DFT results

According to r2SCAN, hexagonal CsMnBr₃ (caesium manganese bromide) (P6₃/mmc) has an incompressibility of 15 GPa.
At the MS2 level, rhombohedral Na₂MgC₂O₆ (R3̄) shows an incompressibility of 75 GPa. Measurements on Na2MgC2O6 (R-3) find a bulk modulus of 71.1 GPa (single crystal, synchrotron single-crystal XRD in a diamond-anvil cell to 13.7 GPa).
At the r2SCAN+D4 level, 312 MAX phase Ti₃GeC₂ shows an incompressibility of 191 GPa. When it is measured, the bulk modulus is 179 GPa (anvil cell compression).
At the RPBE level, orthorhombic BaZnF₄ (barium zinc fluoride) (Cmc2₁) shows an incompressibility of 49 GPa.
According to rVV10, Reuss's bound, as under hydrostatic pressure, BaMnF4 (Cmc21) has an incompressibility of 50 GPa.
According to BLYP, akimotoite (MgSiO3) (R-3) has an incompressibility of 181 GPa. As measured, it has a bulk modulus of 212 GPa (ilmenite structure, 298 K, adiabatic).
According to PBE+D3, Bi12TiO20 (I23) has an incompressibility of 59 GPa.
According to LAK, Sr(NO3)2 (Pa-3) has an incompressibility of 36 GPa. Measurements on it find a bulk modulus of 33.66 GPa (293 K, from ultrasonic elastic constants).
At the r2SCAN+D4, under hydrostatic pressure level, scheelite-type BaMoO4 (I41/a) shows an incompressibility of 65 GPa. In the lab, BaMoO4 (I41/a) shows a bulk modulus of 56 GPa (scheelite, high-pressure synchrotron powder X-ray diffraction).
At the r2SCAN level, ZnTe (F-43m) shows an incompressibility of 50 GPa. In the lab, it shows a bulk modulus of 51 GPa (zincblende).
According to vdW-DF2, hexagonal diiron phosphide has an incompressibility of 170 GPa. In experiments on Fe2P (P-62m), the bulk modulus is 165 GPa (powder).
According to HSE06+D3, euclase (BeAlSiO₅H) has an incompressibility of 160 GPa. When BeAlSiO5H (P21/c) is measured, the bulk modulus is 159 GPa (euclase, single crystal, isothermal, pressure derivative assumed 4, static compression).
According to PBE0, Reuss's bound, as under hydrostatic pressure, CdI2-type cobaltous bromide has an incompressibility of 2 GPa. When it is measured, the bulk modulus is 24.9 GPa.
At the PBEsol, Reuss's bound at 300 K, on the crystal relaxed again in that level, Co3O4 (Fd-3m) shows an incompressibility of 228 GPa. In experiments on it, the bulk modulus is 190 GPa.
At the r2SCAN+D4 level, orthorhombic trichromium dicarbide shows an incompressibility of 241 GPa. Experimentally, Cr3C2 (Pnma) has a bulk modulus of 319 GPa (polycrystal, ultrasonic interferometry).
According to AM05, titanite (calcium titanosilicate) (C2/c) has an incompressibility of 124 GPa. In the lab, CaTiSiO5 (C2/c) shows a bulk modulus of 131.4 GPa (titanite A2/a, isothermal, high-pressure A2/a phase, fit to data above 3.6 GPa, K' fixed at 4, high-pressure X-ray diffraction).
At the PBE0 level, alpha-niobium(IV) oxide shows an incompressibility of 243 GPa. As measured, it has a bulk modulus of 236 GPa (distorted rutile (alpha), single crystal, ultrasonic measurements).
At the PBE+D3, under hydrostatic pressure level, MnWO4 (P2/c) (remark: D3 may have made this false) shows an incompressibility of 131 GPa. As measured, it has a bulk modulus of 131 GPa (single crystal, high-pressure single-crystal diffraction of Macavei and Schulz).
According to B3LYP, zinc-blende ZnS (F4̄3m) has an incompressibility of 68 GPa. Experimentally, ZnS (F-43m) has a bulk modulus of 76.9 GPa (sphalerite).
According to HSE06, LiIn (Fd-3m) has an incompressibility of 40 GPa. As measured, LiIn (Fd-3m) has a bulk modulus of 39 GPa (NaTl type).
At the r2SCAN+U, Reuss's bound at 300 K level, rutile FeF2 (P42/mnm) shows an incompressibility of 105 GPa. Experiment gives it a bulk modulus of 99.6 GPa (rutile, isothermal, ultrasonic).
At the vdW-DF3-opt2 level, η-TiNi3 (P63/mmc) shows an incompressibility of 204 GPa.
According to optB88-vdW, Mn3O4 (I41/amd) has an incompressibility of 130 GPa. Measurements on it find a bulk modulus of 132.6 GPa (synchrotron X-ray diffraction to 7.2 GPa).
According to r2SCAN0, β-gallium sesquioxide (C2/m) has an incompressibility of 198 GPa. As measured, Ga2O3 (C2/m) has a bulk modulus of 202 GPa (β).